{"compound": "orpiment (As2S3)", "space_group": "P21/c", "method": "vdW-DF2", "formation energy [eV/atom]": -0.18, "observed": "formation enthalpy -85.8 kJ/mol (α, orpiment, 298.15 K)"}
{"compound": "gamma-CuI", "space_group": "F-43m", "method": "r²SCAN+D3", "electronic permittivity": 5.76, "observed": "electronic permittivity 5.5 (optical dielectric constant)"}
{"compound": "Cr₅Ge₃", "space_group": "I4/mcm", "method": "PBE0", "formation energy [eV/atom]": -0.05}
{"compound": "CePt2", "space_group": "Fd-3m", "method": "HSEsol", "formation energy [eV/atom]": -1.24}
{"compound": "orthorhombic O₃PrSc", "method": "GGA-PBE", "formation energy [eV/atom]": -3.43}
{"compound": "fluorite-type LuH2", "space_group": "Fm-3m", "method": "vdW-DF2", "volume [Å³/atom]": 11.1, "observed": "volume 10.62 Å³/atom (diffraction)"}
{"compound": "C15 Cr₂Nb", "space_group": "Fd-3m", "method": "MACE-MPA-0 (a learned potential that was trained on PBE), at its own relaxed structure and not DFT's", "volume [Å³/atom]": 14.1, "observed": "volume 14.13 Å³/atom (diffraction)"}
{"compound": "CsCl-type RhSc", "method": "DFT-LDA", "volume [Å³/atom]": 15.7, "observed": "volume 16.45 Å³/atom (diffraction)"}
{"compound": "B2 RhY", "space_group": "Pm-3m", "method": "DFT-LDA", "net magnetic moment [μB/atom]": 0.00}
{"compound": "L12 ZrRh3", "space_group": "Pm-3m", "method": "LAK", "longitudinal speed of sound [km/s]": 5.65, "transverse speed of sound [km/s]": 3.15, "Debye temperature [K]": 412, "observed": "Debye temperature 436 K (calorimetric)"}
{"compound": "Co2FeSi", "space_group": "Fm-3m", "method": "rev-vdW-DF2", "net magnetic moment [μB/atom]": 1.34, "observed": "saturation moment per atom 1.5 μB (Heusler L2_1, low temperature magnetometry)"}
{"compound": "AlCl₃", "space_group": "C2/m", "method": "r²SCAN-L", "formation energy [eV/atom]": -1.72, "observed": "formation enthalpy -704.3 kJ/mol (298.15 K, evaluated thermochemical table)"}
{"compound": "FeGeH₆O₆", "space_group": "P1", "method": "LAK", "computed band gap [eV]": 1.22}
{"compound": "RhSn₂", "space_group": "I4/mcm", "method": "optB86b-vdW", "volume [Å³/atom]": 19.8, "observed": "volume 19.25 Å³/atom (diffraction)"}
{"compound": "Heusler AlNi₂Zr", "method": "vdW-DF2", "spin moment of Ni [μB]": 0.00}
{"compound": "B11 AgZr", "system": "using the r²SCAN-relaxed structure", "method": "RPA", "remark": "from hcp Zr", "formation energy [eV/atom]": -0.12}
{"compound": "apatite Ca₅FO₁₂P₃", "method": "vdW-DF3-opt2", "lattice constant a [Å]": 9.356, "lattice constant c [Å]": 6.855, "observed": "a = 9.39, c = 6.88 Å (fluorapatite, single crystal, natural Durango crystal, minor Cl and rare earths)"}
{"compound": "rhombohedral Sm", "method": "r²SCAN0", "remark": "4f moments left out", "net magnetic moment [μB/atom]": 0.01}
{"compound": "AsCs₃Nb₂Se₁₁", "space_group": "Cc", "system": "at the r2SCAN+rVV10 geometry", "method": "LAK", "computed least direct gap [eV]": 1.69}
{"compound": "LiN3", "space_group": "C2/m", "method": "revPBE+D3", "lattice constant a [Å]": 5.569, "lattice constant b [Å]": 3.294, "lattice constant c [Å]": 4.980, "cell angle β [degrees]": 106.85, "observed": "a = 5.627, b = 3.319, c = 4.979 Å (on the paper's own axes)"}
{"compound": "beta-Ge3N4", "space_group": "P63/m", "system": "on the r2SCAN structure", "method": "AFQMC", "cohesive energy [eV per atom]": 4.67}
{"compound": "tetragonal ClLaO", "space_group": "P4/nmm", "system": "using the r²SCAN-relaxed structure", "method": "CAM-B3LYP", "computed least direct gap [eV]": 8.84}
{"compound": "FeO₃Si orthopyroxene", "method": "r²SCAN+D4", "lattice constant a [Å]": 5.213, "lattice constant b [Å]": 18.491, "lattice constant c [Å]": 8.967, "observed": "a = 5.239, b = 18.417, c = 9.073 Å (diffraction, on the paper's own axes)"}
{"compound": "α-Al₂O₃", "space_group": "R-3c", "system": "using the r²SCAN-relaxed structure", "method": "LC-ωPBE", "computed band gap [eV]": 13.92, "observed": "band gap 9.0 eV (sapphire, 300 K)"}
{"compound": "forsterite (Mg₂O₄Si)", "space_group": "Pnma", "system": "using the r²SCAN-relaxed structure", "method": "G0W0@r²SCAN", "computed band gap [eV]": 8.36, "observed": "band gap 8.7 eV (forsterite, 300 K, normal-incidence specular reflectance)"}
{"compound": "rocksalt BaO", "space_group": "Fm-3m", "method": "r²SCAN", "static dielectric constant": 58.9, "observed": "static permittivity 34 (298 K)"}
{"compound": "chalcopyrite AlCuS₂", "method": "revTPSS", "formation energy [eV/atom]": -0.74}
{"compound": "L12 YPt3", "space_group": "Pm-3m", "method": "HSE", "formation energy [eV/atom]": -1.11, "observed": "formation enthalpy -347.6 kJ/mol, or -0.9007 eV/atom (direct synthesis calorimetry)"}
{"compound": "C40 NbSi2", "space_group": "P6222", "method": "r²SCAN0", "formation energy [eV/atom]": -0.64, "observed": "formation enthalpy -138 kJ/mol (298 K)"}
{"compound": "FeSO4", "space_group": "Pnma", "method": "rVV10", "spin moment of Fe [μB]": 3.30, "observed": "FeSO4 (CrVO4 type, Cmcm): ordered moment 4.1 μB (for Fe)"}
{"compound": "cubic FeS₂", "method": "GGA-PBEsol", "formation energy [eV/atom]": -0.71, "observed": "formation enthalpy -42.6 kcal/mol, or -0.616 eV/atom (pyrite, 298 K)"}
{"compound": "jamesonite FePb₄S₁₄Sb₆", "method": "r²SCAN+rVV10, corrected for spin-orbit coupling", "formation energy [eV/atom]": -0.41}